We ran rev-vdW-DF2 on WSbCl in P-6m2, hexagonal (under 1 GPa pressure) and found that its near-Fermi-level density of states (DOS, window half-width ≈ 0.2 eV) is 0.734 states/eV per atom.

When Hf3P2S3 in P-62m, hexagonal ((0001) plane strained biaxially by +0.5%) is calculated with DFT (PBE), the near-Fermi-level density of states (DOS, window half-width ≈ 0.2 eV) is 0.143 states/eV per atom, the strain energy per atom is 0.782 meV/atom and the average in-plane stress (tensile positive) is 1.589 GPa.

When AgYO2 in P-6m2, hexagonal (P3m1 before relaxation) is calculated with LAK (remark: doubtful), the near-Fermi-level density of states (DOS, window half-width ≈ 0.2 eV) is 0.060 states/eV per atom.

When PbZnSSe in P4/mmm is calculated with PBE+D3(BJ), the near-Fermi-level density of states (DOS, window half-width ≈ 0.2 eV) is 0.208 states/eV per atom and the ⟨vF⟩ is 6.997 10⁵ m/s.

When L10 ZnNi (+3% biaxial strain in (001), no Poisson relaxation) is calculated with DFT (PBEsol), the near-Fermi-level density of states (DOS, window half-width ≈ 0.2 eV) is 0.393 states/eV per atom, the ⟨vF⟩ is 5.951 10⁵ m/s, the strain energy per atom is 21.60 meV/atom and the average in-plane stress (tensile positive) is 9.875 GPa.

When FeNi3 in P-6m2, hexagonal is calculated with WC, the near-Fermi-level density of states (DOS, window half-width ≈ 0.2 eV) is 1.210 states/eV per atom, the ⟨vF⟩ is 2.483 10⁵ m/s, the spin polarisation near the Fermi level is -67.06 % and the largest local spin magnetic moment μ_spin is 2.478 Bohr magnetons. As measured, FeNi3 (Pm-3m) has an ordered moment of 2.97 μB (for Fe, neutron diffraction).

When Pd6FeMn in Fm-3m, cubic ((001) plane strained biaxially by -1.5%) is calculated with r2SCAN meta-GGA, the near-Fermi-level density of states (DOS, window half-width ≈ 0.2 eV) is 0.618 states/eV per atom and the largest local spin magnetic moment μ_spin is 4.083 Bohr magnetons.

We ran r2SCAN meta-GGA on perovskite-type Rh3GdB ([110]–[001] shear strain: +1.5%) and found that its near-Fermi-level density of states (DOS, window half-width ≈ 0.2 eV) is 0.467 states/eV per atom, its spin polarisation near the Fermi level is 17.63 %, its largest local spin magnetic moment μ_spin is 6.837 Bohr magnetons, its strain energy per atom is 0.765 meV/atom and its shearing stress is 1.099 GPa.

We ran WC on CuAl2 in P-3m1, trigonal ((11-20) plane strained biaxially by +3%) and found that its near-Fermi-level density of states (DOS, window half-width ≈ 0.2 eV) is 0.254 states/eV per atom and its ⟨vF⟩ is 10.31 10⁵ m/s.

We ran DFT (PBEsol) on A15 Mo3Ge in Pm-3n, cubic (in the unit cell of Mo3Si) and found that its near-Fermi-level density of states (DOS, window half-width ≈ 0.2 eV) is 0.513 states/eV per atom.

We ran DFT (PBE) on La3Si2 in P4/mbm and found that its near-Fermi-level density of states (DOS, window half-width ≈ 0.2 eV) is 1.117 states/eV per atom.

We ran DFT (PBE) on PdNiGe2 in P21/m (-1% biaxial strain in the (001) plane) and found that its near-Fermi-level density of states (DOS, window half-width ≈ 0.2 eV) is 0.377 states/eV per atom, its strain energy per atom is 1.710 meV/atom and its average in-plane stress (tensile positive) is -1.703 GPa.

We ran rev-vdW-DF2 on ZnNi2Ti in Fm-3m, cubic and found that its near-Fermi-level density of states (DOS, window half-width ≈ 0.2 eV) is 0.784 states/eV per atom and its ⟨vF⟩ is 3.433 10⁵ m/s.

We ran LDA (VWN) on PtNbTi2 in Fm-3m, cubic and found that its near-Fermi-level density of states (DOS, window half-width ≈ 0.2 eV) is 0.958 states/eV per atom and its ⟨vF⟩ is 2.848 10⁵ m/s.

When WTaO5 in Amm2, orthorhombic ((100) plane strained biaxially by +4.5%) is calculated with r2SCAN meta-GGA, the near-Fermi-level density of states (DOS, window half-width ≈ 0.2 eV) is 0.347 states/eV per atom.

We ran DFT (PBE) on WRuO4 in Cmmm (-1.2% biaxial strain in the (001) plane) and found that its near-Fermi-level density of states (DOS, window half-width ≈ 0.2 eV) is 0.528 states/eV per atom, its strain energy per atom is 3.988 meV/atom and its average in-plane stress (tensile positive) is -4.326 GPa.